{"formula": "NdScGe", "sg": "I4/mmm, no. 139", "xc": "DFT (r2SCAN)", "shear modulus [GPa]": 48, "Young's modulus [GPa]": 118}
{"formula": "Cu3Ag4", "sg": "I4/mmm", "case": "(001) surface", "xc": "RPBE", "remark": "relaxed again to a volume 10% larger than its try's", "adsorption energy of CO by RPBE [eV]": -0.02, "adsorption energy of COOH by RPBE [eV]": 0.37, "adsorption energy of CO less that of COOH by RPBE [eV]": -0.39}
{"formula": "ScTi₃N₄", "sg": "Cmmm, no. 65", "xc": "r2SCAN, at 300 K with vibrations", "volume at 300 K with vibrations by r2SCAN [Å³ per atom]": 9.99}
{"formula": "SrCa₂₃Ti₄O₃₂", "sg": "Cmmm, no. 65", "xc": "r2SCANh", "volume [Å³ per atom]": 14.0}
{"formula": "Hf3Ge", "sg": "P42/n", "case": "(110) surface", "xc": "BEEF-vdW, on RPBE's structures", "adsorption energy of H by BEEF-vdW [eV]": -0.86}
{"formula": "zinc-blende CaTe", "experiment": "CaTe (B1, Fm-3m): density 4.33 g/cm³; CaTe (Fm-3m): optical gap 4.1 eV", "xc": "hybrid DFT (HSE06)", "calculated least direct gap [eV]": 3.89, "calculated band gap with spin-orbit coupling [eV]": 3.64, "density [g/cm³]": 3.12, "energy above competing phases [meV/atom]": 259}
{"formula": "scheelite-type BaMoO₄", "xc": "r2SCAN+rVV10", "magnetic moment [μB per atom]": 0.00}
{"formula": "PaGeAs", "sg": "I4/mmm", "xc": "DFT (r2SCAN)", "density [g/cm³]": 9.65, "energy above competing phases [meV/atom]": -41, "cohesive energy [eV/atom]": 5.21, "states at Fermi level [per eV per atom]": 0.52}
{"formula": "CsAs₃O₈", "sg": "C2/c, no. 15", "xc": "hybrid DFT (HSE06)", "calculated band gap [eV]": 4.69}
{"formula": "(101̄2)-oriented ordered W₀.₅Mo₀.₅C surface", "sg": "P6̄m2, no. 187", "xc": "DFT (r2SCAN)", "surface energy [J/m²]": 3.77}
{"formula": "Ag₃InAl₂Se₆", "sg": "I4̄, no. 82", "xc": "HSE06+D3", "magnetic moment [μB per atom]": 0.00}
{"formula": "Ta3O6N", "sg": "Cm", "case": "(001) surface", "xc": "DFT (r2SCAN)", "surface energy [J/m²]": 1.00}
{"formula": "TaFe", "sg": "R3̄m, no. 166", "xc": "DFT (r2SCAN)", "bulk modulus [GPa]": 197}
{"formula": "AuAsI", "sg": "Cmcm, no. 63", "xc": "r2SCAN+rVV10", "calculated band gap [eV]": 0.00}
{"formula": "(110)-oriented CaPtSi₃ surface", "sg": "I4mm, no. 107", "xc": "DFT (r2SCAN)", "work function [eV]": 4.18}
{"formula": "(103)-oriented YPd₂P₂ surface", "sg": "I4/mmm, no. 139", "xc": "RPBE", "adsorption energy of CO by RPBE [eV]": -0.552}
{"formula": "Y₅W₂O₁₂", "sg": "C2/m, no. 12", "xc": "r2SCAN+U+rVV10", "remark": "the magnetic order is undecided", "magnetic moment [μB per atom]": 0.05}
{"formula": "Tb₃Au₃Ga₈", "sg": "Immm, no. 71", "xc": "DFT (r2SCAN)", "volume [Å³ per atom]": 18.7}
{"formula": "Ba12Si3O5", "sg": "Ia-3d", "case": "(100) surface", "xc": "DFT (r2SCAN)", "remark": "on the first side of (100), nearest to Ba", "barrier to splitting adsorbed H2 in r2SCAN [eV]": 0.04, "transition-state energy for splitting H2 in r2SCAN [eV]": -0.14}
{"formula": "TeO₂", "sg": "P2₁2₁2₁, no. 19", "experiment": "TeO2 (P43212): formation enthalpy -322.7 kJ/mol, or -1.115 eV/atom (298.15 K)", "xc": "HSEsol", "formation energy [eV per atom]": -1.01}
{"formula": "MgGeP₂", "sg": "P4̄m2, no. 115", "case": "no spin", "xc": "DFT (r2SCAN)", "volume [Å³ per atom]": 21.9}
{"formula": "ZrSnTe₄", "sg": "Cmc2₁, no. 36", "xc": "rev-vdW-DF2", "volume [Å³ per atom]": 31.6}
{"formula": "cinnabar (HgS)", "sg": "P3₂21, no. 154", "case": "point defect Alᵢ", "xc": "the study of a defect (r2SCAN+rVV10, against HSE06's band edges)", "defect's formation energy in mid-gap, under the growth that favours it [eV]": 1.98, "interstitial's formation energy in mid-gap, from its element [eV]": -0.50}
{"formula": "Ba₂Y₂Zn₈O₁₃", "sg": "Cm, no. 8", "xc": "DFT (r2SCAN)", "electronic permittivity by r2SCAN": 3.92}